Calculated properties

1. ScInAl2N4 (Pm): PET-OMAD-S (machine-learned potential) (remark: doubtful: the cell and its end members may not have kept one structure) InAlN$_2$–ScAlN$_2$ mixing energy (Pmn21 endmembers as reference) 18.05 meV atom⁻¹
2. ScAg2Al (Fm-3m): GGA-PBE N(E) within ~0.2 eV of E$_F$ 0.388 states/eV per atom, mean carrier speed at the Fermi energy 6.089 10⁵ m/s
3. In$_4$Sb$_3$As (P$\bar{4}$3m), neutral As self-interstitial, 32-atom cell: r2SCAN+D3(BJ) (remark: doubtful: the moment doesn't fit the electron count, so bands are partly filled on this k-mesh) total spin magnetic moment of the cell 0.750 μ_B, max. atomic spin moment m$_s$ 0.137 μ_B
4. BiSbSeS$_2$, sheet: PBE+D3(BJ) conduction band minimum below the vacuum level 5.1 eV
5. 3R-tungsten disulphide (R3m), sheet, 5 layers: rev-vdW-DF2 (remark: doubtful) conduction band minimum below the vacuum level 4.1 eV
6. hcp cobalt (P6$_3$/mmc), (0001) facet, 8.0 Å film: LDA (VWN) (remark: doubtful: it includes the strain energy of another functional's geometry) γ$_{surf}$ 2.7 J/m² [experiment: Co (β (HCP), P63/mmc): mean surface energy = 2.1 J/m²]
7. Fe, (001) film, about 7 Å thick, with Co for the outermost Fe: GGA-PBE ⟨d$_{NN}$⟩ 2.409 Å, geometric thickness (center to center of the outermost atoms) 5.531 Å, first-neighbor distance from a substitutional site to the film's host atoms 2.388 Å
8. Sr$_2$ZrTiO$_6$ (P4/mmm): GGA-PBEsol cell volume per atom 13 Å^3/atom
9. TaTiNb2O8 (Pmmm): optB86b-vdW N(E) within ~0.4 eV of E$_F$ 0.530 states/eV per atom, spin polarization around the Fermi energy 13.67 %, max. atomic spin moment m$_s$ 0.351 μ_B
10. InGa$_5$P$_6$ (Cm), neutral missing Ga atom (site 3 of 3), 36-atom cell, from the pure elements: GGA-PBEsol E$_f$ 4.3 eV
11. RuNiSi$_2$ (P2$_1$): PET-OMat-S (machine-learned potential) lowest Γ-point phonon frequency excluding acoustic modes (imaginary reported as negative) 133.4 1/cm
12. Sn$_3$GeO$_8$ (Immm), substitutional N impurity at the O site (site 3 of 3), 1 in 16: GGA-PBEsol unit cell dimension a 6.278 Å, cell length b 6.634 Å, c 6.658 Å, average distance from the dopant site to its 3 nearest neighbors 2.060 Å, ΔV/V (per-atom volumes) 0.857 %
13. Ga$_2$ScAlO$_6$ (R3): GGA-PBEsol conduction-band effective mass 0.36 m₀
14. GaAl3B2As4P2 (Cm): HSE03 (remark: doubtful: it includes the strain energy of another functional's geometry) GaAl$_3$B$_2$P$_6$–GaAl$_3$B$_2$As$_6$ mixing energy (Cm endmembers as reference) 6.133 meV atom⁻¹
15. alpha-gallium(III) oxide, (0001) facet, 6.7 Å film: GGA-PBE computed E$_g$^dir 2.829 eV [experiment: bulk Ga2O3 (corundum, R-3c): smallest direct gap = 5.32 eV]
16. ZnCdAl4O8 (F-43m), neutral Al vacancy, 28-atom cell: GGA-PBE (remark: doubtful) total spin magnetic moment of the cell 3.002 μ_B
17. B$_2$NP (R3m), (11$\bar{2}$0) facet, 8.7 Å film: LAK (remark: doubtful: it includes the strain energy of another functional's geometry) γ$_{surf}$ 0.4 J/m²
18. Li$_4$PdCdIn$_2$ (R3m), substitutional Zn impurity at the Cd site, 1 in 4: GGA-PBE substitution energy 0.0 eV
19. SnSi$_3$O$_8$ (Pmmm), substitutional Ag impurity at the Si site (site 1 of 3), 1 in 9: GGA-PBEsol unit cell dimension a 2.858 Å, cell length b 6.232 Å, c 6.245 Å, average distance from the dopant site to its 6 nearest neighbors 2.009 Å, ΔV/V (per-atom volumes) 3.595 %
20. Ga2AlP3 (P3m1), neutral Ga vacancy (site 1 of 2), 24-atom cell, from the pure elements: LDA (remark: doubtful: it includes the strain energy of another functional's geometry) E$_f$ 4.4 eV
21. sinoite (disilicon dinitride oxide): PET-OMAD-S (machine-learned potential) cell volume per atom 12 Å^3/atom [experiment: volume = 11.70 Å³/atom (diffraction)]
22. corundum vanadium(III) oxide (R$\bar{3}$c): GGA-PBE total magnetic moment per atom 0.5 μB per atom
23. AlBN$_2$ (P3m1), (11$\bar{2}$0) facet, 5.7 Å film: GGA-PBE IP 5.1 eV
24. NbMo$_2$ (Fmmm), (100) facet, 4.8 Å film: WC work function 3.2 eV